crystal; space group; system; theory; remark; result; experimental value
Ca2 Cu1 H6; I4/mmm; -; anisotropic Eliashberg theory in PBEsol; -; superconducting transition temperature from anisotropic Eliashberg theory 5.7 K; -
O9 Sb2 Zn4; P-3c1; -; r²SCAN; -; "hole effective mass in the heaviest direction 3.46 mₑ; VB1–VB2 splitting at the VBM 0.17 eV; smallest vertical gap to the next band up among states near the conduction band edge 1.27 eV; minimum VB1–VB2 splitting over states near the VBM 0.00 eV; energy separation between the CBM and the opposite-spin conduction band edge 0.00 eV; splitting between the spin-up and spin-down valence band maxima 0.00 eV"; -
Nb2B; Cmcm; -; linear response in PBEsol; -; total EPC strength 0.42; -
Ba1 Ca1 O6 Zr2; R3; -; r²SCAN; -; "mass per unit volume 5.36 g/cm^3; cohesive energy E_c 6.81 eV per atom"; -
Ag1 S2 Y1; P-3m1; -; r2SCAN with spin-orbit coupling; -; "valence-band-edge spin splitting calculated with r²SCAN 0.000 meV; Rashba spin-orbit coupling strength at the top of the valence band in r2SCAN 0.00 eV Å; r2SCAN spin splitting at the conduction band minimum 0.000 meV; Rashba coupling strength α_R at the bottom of the conduction band in r2SCAN 0.00 eV Å; valley splitting at the valence band maximum (r2SCAN) 0.000 meV"; -
stibioclaudetite (SbAsO3); P21/c; -; r2SCAN+rVV10; -; V/N 16.3 Å3/atom; volume 16.33 Å³/atom (diffraction)
Cs1 I3 Rb1; Cm; -; r2SCAN+rVV10; -; V/N 51.2 Å3/atom; -
As1 Ca2 Te4 Tl1; P21/m; -; r²SCAN; -; "mass per unit volume 5.59 g/cm^3; E_hull (compound itself excluded from the hull) 33 meV atom⁻¹; cohesive energy E_c 3.28 eV per atom"; -
As2 I2 Sb2 Se5; C2; -; r2SCAN+rVV10; -; net spin moment 0.00 μ_B/atom; -
Pb2Re(CN)5; Imm2; -; r2SCAN+rVV10; -; V/N 20.1 Å3/atom; -
Cd1 Ge2 O6 Sr1; R3; -; HSE06; -; net spin moment 0.00 μ_B/atom; -
spinel MgIn2O4; Fd-3m; -; r²SCAN; -; "maximum zone-center phonon frequency without the nonanalytic correction 596 cm-1; wavenumber of the most intense infrared absorption band 366 cm-1; fraction of the total IR intensity in the strongest line 79 %; band strength A of the most intense infrared absorption 3248 km/mol per formula unit; total IR intensity per unit volume 45.89 km/mol per Å³"; -
Hf1 Se3 Sr1; Cmcm; -; r2SCAN+rVV10; -; "mass per unit volume 6.58 g/cm^3; cohesive energy E_c 5.21 eV per atom"; -
B1 C2 N1; P2221; -; r2SCAN+D4; -; V/N 5.8 Å3/atom; -
pilsenite (Bi4Te3); R-3m; -; optB86b-vdW; -; V/N 34.5 Å3/atom; volume 34.22 Å³/atom (diffraction)
WMoO6; R3; -; r2SCAN+rVV10; without LO-TO splitting; maximum zone-center phonon frequency (no LO-TO splitting) 1038 cm-1; -
wurtzite BAs; -; -; DD-RSH-CAM with spin-orbit coupling; -; computed energy gap 1.68 eV; BAs (zincblende, F-43m): band gap 1.82 eV
B2 C4 La1; Pmma; -; r²SCAN; -; net spin moment 0.00 μ_B/atom; -
K3(CO3)F; R3m; -; r²SCAN; -; formation energy from the elements -2.14 eV per atom; -
Hg2 Li1 Zn1; Cmcm; -; r²SCAN; -; "mass per unit volume 10.76 g/cm^3; E_hull (compound itself excluded from the hull) 43 meV atom⁻¹; cohesive energy E_c 1.16 eV per atom; density of states at the Fermi energy 0.26 per eV per atom"; -
F6 Ge3 Ni1; P3m1; -; r2SCAN+U; -; net spin moment 0.00 μ_B/atom; -
C1 I2 Sc2; R-3m; -; r2SCAN+rVV10; -; "m*_DOS,e 2.79 mₑ; electron effective mass in the lightest direction 0.53 mₑ; heaviest principal electron mass 14.14 mₑ; energy separation to the next conduction band at the CBM 2.37 eV; hole density-of-states effective mass 1.45 mₑ; hole effective mass in the lightest direction 0.47 mₑ"; -
O4 Sb1 V1; I41/a; -; r2SCAN, of the electrons alone, at long wavelengths; -; "refractive index n 2.969; birefringence 0.444"; -
(HF)3(NF3); P1; element: N; BSE on r2SCAN; -; "energy of the first N K-edge peak below the conduction band minimum (BSE) 9.7 eV; N K-edge linear dichroism 20.256 Mb"; -
grattarolaite (Fe3O3(PO4)); -; -; r2SCAN+U; -; "largest local moment 3.85 Bohr magnetons; saturation magnetization 0.00 T; energetic preference for ferromagnetism over the lowest-lying alternative ordering -171 meV per magnetic atom"; ordered moment 4.3 μB (rhombohedral, non-centrosymmetric, powder, for Fe)
In1 Na1 Pd4 Si1; P4/mmm; -; phonons alone in PBEsol, at 300 K; -; electronic mean free path ℓ at T = 300 K 24.2 nm; -
B2 C2 Li1 Sc1; Imm2; -; r²SCAN; -; formation energy from the elements -0.50 eV per atom; -
CsSnIBr2; P4/mbm; -; HSE06; -; computed smallest direct gap 0.94 eV; CsSnIBr2 (alloy, Pm-3m): band gap 1.65 eV (optical absorption onset)
B2 S4 Sr1; R3c; -; HSE06; -; computed smallest direct gap 3.26 eV; -
Cl6 Si1 Tl2; Fm-3m; temperature: 600, doping: 21; r2SCAN's bands with HSE06's correction to the gap (without spin-orbit coupling); -; computed energy gap E_g of the underlying band structure (overlap taken as negative) 3.87 eV; -
Be2BrF3; Ima2; -; HSE06; -; computed energy gap 6.89 eV; -
Li3Be3SiAs2; P-6m2; -; r²SCAN; -; net spin moment 0.00 μ_B/atom; -